Computed values

alpha-GeSe, ultrathin sheet, 3-layer stack / HSE06@PBE / calculated band gap 1.40 eV [lab value: GeSe (Pnma): band gap = 1.26 eV (nanostructure, 4 layers, diffuse reflectance)]
cinnabar-type HgTe(10-10) surface, 13.7-Å-thick slab / DFT-r2SCAN / electron affinity 4.02 eV [lab value: HgTe (F-43m): electron affinity = 5.5 eV]
hcp Ni [P63/mmc], (0001) surface, 16.1 Å film / vdW-DF-C09 / net magnetic moment 0.62 μB per atom
1T-VTe2 [P-3m1, #164] / r²SCAN+rVV10 / calculated band gap 0.00 eV
AuCuSn2 [P3m1, #156], Li-on-Cu substitution (site 3 of 3), site fraction 1/9 / DFT-PBEsol / lattice constant a 4.226 Å / lattice constant c 15.83 Å / mean distance from the doped site to its 8 nearest neighbours 2.707 Å / change in volume per atom 0.299 %
WMoSeTe3 [P3m1, #156], neutral W on the Te site (site 2 of 3), cell size N_atoms = 24 / rev-vdW-DF2 / largest spin moment on one atom 0.001 μB
Ca2Mg4As3N [Cm, #8] / DFT-PBE / volume 21.5 Å³ per atom
diamond cubic Sn / GFN1-xTB (tight binding) / volume 34.4 Å³ per atom [lab value: volume = 34.19 Å³/atom (diffraction)]
In3Ga3Se2Te4 [Cm, #8] / HSE06@PBE / calculated band gap 1.15 eV
2H-AlP / DFT-PBEsol / lattice constant a 3.861 Å / lattice constant c 6.338 Å / density 2.352 g/cm³ / mean distance to the nearest neighbour 2.366 Å / shortest distance between two atoms 2.366 Å [lab value: AlP (zincblende, F-43m): density = 2.424 g/cm³ (calculated from crystal structure)]
LiCoF4(010) surface [P21/c, #14], 7.2-Å-thick slab / DFT-PBE (remark: not the ground state) / ionization potential 7.62 eV
HfZr2TiO8 [I-4, #82] / DFT-PBE / calculated band gap 3.30 eV
CdZnSeS [I212121, #24], Br-on-S substitution, site fraction 1/8 / DFT-PBE / lattice constant a 5.850 Å / lattice constant b 5.859 Å / lattice constant c 11.89 Å / mean distance from the doped site to its 4 nearest neighbours 2.812 Å / change in volume per atom 3.108 %
Pt2PdAu [Pmm2, #25] / DFT-PBE (remark: doubtful: the average over energy may be far from the value at the Fermi level itself, and can even change the other way) / density of states within about 0.4 eV of the Fermi level 1.212 states/eV per atom
Bi2Sb2Se3Te3 [Pm, #6], ultrathin sheet, 2-layer stack / PBE+rVV10L (remark: doubtful) / ionization potential 4.74 eV
TiPdSi2(110) surface [Pmc21, #26], 8.8-Å-thick slab / PET-OMAD-S (machine-learned potential) / surface energy 1.21 J/m²
W5Mo2C7 [Cm, #8], neutral W vacancy defect (site 4 of 5), cell size N_atoms = 42 / r²SCAN+D3(BJ) / density of states within about 0.4 eV of the Fermi level 0.204 states/eV per atom
Mg4CoO5 [R-3m, #166] / MACE-MPA-0 (machine-learned potential) / bulk modulus 157 GPa
YAlGe(010) surface [Cmcm, #63], 20.6-Å-thick slab / DFT-PBE (remark: doubtful: it includes the strain energy of another functional's geometry) / surface energy 1.25 J/m²
AuAlTe2(11-20) surface [R3m, #160], 6.7-Å-thick slab / revPBE+D3(BJ) / work function 4.66 eV
moncheite (PtTe2), Sb-on-Te substitution, 8.33% Sb-doped / optB88-vdW / density of states within about 0.4 eV of the Fermi level 0.342 states/eV per atom
Al5Ga3Te2Se3S3 [P3m1, #156] / PET-OMat-S+D3(BJ) (machine-learned potential) / elastic constant C44 9.37 GPa / highest zone-centre vibration of the computed cell 450.8 cm⁻¹ / energy of mixing from Ga8Te2Se3S3 and Al8Te2Se3S3 in the P3m1 structure 13.09 meV/atom
HInO2(100) surface [Pmn21, #31], 13.3-Å-thick slab / HSE06@PBE / ionization potential 7.76 eV
Sc2NbVAl4Sb4 [C222, #21] / DFT-PBEsol / mean distance from Nb to its 14 nearest neighbours 3.132 Å